Simulation summary

tetragonal Ti-W-Al compound TiWAl6 (P4/mmm, #123), neutral V_W, supercell of 32 atoms / SCAN / density of states within about 0.4 eV of the Fermi level: 0.259 states/eV per atom
hexagonal manganese telluride MnTe (P63/mmc, #194) / DFT (LDA) (remark: not the ground state) / density of states within about 0.4 eV of the Fermi level: 1.230 states/eV per atom / spin polarisation near the Fermi level: -46.25 % / largest spin moment on one atom: 3.204 μB [observed: ordered moment = 4.62 μB (for Mn, at 2 K, by neutron diffraction, on a single crystal)]
C15 LuFe2, Sc_Lu, doped with 25% scandium / DFT-PBE / density of states within about 0.4 eV of the Fermi level: 0.919 states/eV per atom / spin polarisation near the Fermi level: -5.51 % / net spin moment of the cell: 11.86 μB / largest spin moment on one atom: 1.774 μB
trigonal zirconium titanium nitride ZrTi2N3 (P-3m1, #164), neutral V_N (next to 3 Ti and 3 Zr), supercell of 24 atoms / DFT (r2SCAN) / density of states within about 0.4 eV of the Fermi level: 0.413 states/eV per atom
PtHg2GaPb2 (R-3m), neutral Pb vacancy, 24-atom cell / DFT (r2SCAN) / density of states within about 0.4 eV of the Fermi level: 0.402 states/eV per atom
hexagonal zirconium molybdenum sulfide ZrMoS4 (P-6m2, #187), P_S (next to 3 Mo), substituted fraction x = 1/16 / DFT (LDA) / density of states within about 0.4 eV of the Fermi level: 0.294 states/eV per atom
trigonal lead germanide PbGe (P3m1, #156), Bi_Pb (site 1 of 3), substituted fraction x = 1/12 / DFT-PBE / density of states within about 0.4 eV of the Fermi level: 0.442 states/eV per atom
RuNbO4 (Cmmm), neutral Ru vacancy, 24-atom cell / LAK / density of states within about 0.4 eV of the Fermi level: 0.543 states/eV per atom